[HSE06] Cs2TiI4Cl2 [I4/mmm]: computed minimum direct energy gap = 1.74 eV
[HSEsol] BaSrHg2O4 [R3m]: computed minimum direct energy gap = 4.17 eV, mass per unit volume = 6.84 g/cc, energy above the convex hull of competing phases = 23 meV per atom
[HSE06] HgZn2Cl6 [C2/m]: computed minimum direct energy gap = 4.35 eV
[r²SCAN] Li11Co2N7 [P1]: computed minimum direct energy gap = 0.38 eV
[HSE06] MnSeO3 [Pnma]: computed minimum direct energy gap = 4.61 eV
[HSEsol] BaTiSe3 [P63mc]: computed minimum direct energy gap = 0.17 eV, mass per unit volume = 5.52 g/cc, energy above the convex hull of competing phases = 3 meV per atom; vs observed: BaTiSe3 (P31c): band gap 0.2 eV (lowest absorption edge in polarised infrared transmission)
[HSEsol] BaSrP2Se6 [P21]: computed minimum direct energy gap = 3.16 eV, mass per unit volume = 4.63 g/cc, energy above the convex hull of competing phases = 2 meV per atom
[HSE06] Li4SrP2 [R-3m]: computed minimum direct energy gap = 2.49 eV
[r2SCAN0] BeSiF6 [R-3]: computed minimum direct energy gap = 12.86 eV, mass per unit volume = 3.49 g/cc, energy above the convex hull of competing phases = 95 meV per atom
[r2SCAN+rVV10] VSeCl [P-3m1]: computed minimum direct energy gap = 0.29 eV
[HSE06] Cu2ZnTiS4 [I-4]: computed minimum direct energy gap = 2.82 eV
[HSE06] LaAuO3 [C2/m]: computed minimum direct energy gap = 3.65 eV, mass per unit volume = 8.35 g/cc, energy above the convex hull of competing phases = 30 meV per atom
[HSE06] Rb3K2I5 [C2/m]: computed minimum direct energy gap = 4.63 eV
[HSE06] B2O3-I: computed minimum direct energy gap = 8.71 eV
[HSE06] RaAg2SnSe4 [I222]: computed minimum direct energy gap = 1.29 eV
[HSE06] LiYS2 [R-3m]: computed minimum direct energy gap = 4.01 eV, mass per unit volume = 3.28 g/cc, energy above the convex hull of competing phases = -42 meV per atom
[HSE06] LaSeI [R-3m]: computed minimum direct energy gap = 3.49 eV
[r2SCAN+rVV10] Rb2CuFeCl6 [P-3m1]: computed minimum direct energy gap = 0.08 eV
[r2SCAN+U] Sr3FeSbO7 [I4mm]: computed minimum direct energy gap = 2.19 eV
[r2SCAN+rVV10] TlCl3 [P63/m]: computed minimum direct energy gap = 2.14 eV
[HSE06] Cs2ZnSnO4 [I-4]: computed minimum direct energy gap = 3.77 eV
[HSE06] Li3NbS4 [I-42m]: computed minimum direct energy gap = 3.63 eV, mass per unit volume = 2.31 g/cc, energy above the convex hull of competing phases = 27 meV per atom; vs observed: Li3NbS4 (rock salt): density 2.92 g/cm³ (powder, mechanochemically prepared, may contain amorphous phase, gas pycnometry)
[r2SCAN+rVV10] RbAlF4 [P4/mmm]: computed minimum direct energy gap = 8.48 eV
[r2SCAN+U] FeClF [P21]: computed minimum direct energy gap = 3.21 eV
[HSEsol] Sr3Ga2As4 [C2/c]: computed minimum direct energy gap = 1.42 eV, mass per unit volume = 4.92 g/cc, energy above the convex hull of competing phases = -8 meV per atom; vs observed: density 4.847 g/cm³ (single crystal, 200 K, calculated from X-ray cell)
[HSE06] BaCu2GeS4 [I-42m]: computed minimum direct energy gap = 1.95 eV; vs observed: BaCu2GeS4 (P3121): band gap 2.49 eV (UV-vis diffuse reflectance)
[r2SCAN+U] BeTi2O3 [P-62m]: computed minimum direct energy gap = 0.72 eV
[HSE06] Na3LuCl6 [P21/c]: computed minimum direct energy gap = 6.59 eV, mass per unit volume = 3.00 g/cc, energy above the convex hull of competing phases = 10 meV per atom
[HSE06] CsMnF4 [Pbam]: computed minimum direct energy gap = 3.75 eV
[HSE06] Li4SiO4 [I41/amd]: computed minimum direct energy gap = 6.62 eV, mass per unit volume = 2.31 g/cc, energy above the convex hull of competing phases = 113 meV per atom; vs observed: Li4SiO4 (P21/m): density 2.392 g/cm³ (298 K)
[r²SCAN] LuU2SbO4 [P4/mmm]: computed minimum direct energy gap = 0.41 eV
[HSE06] NbSeBr3 [P2/c]: computed minimum direct energy gap = 1.82 eV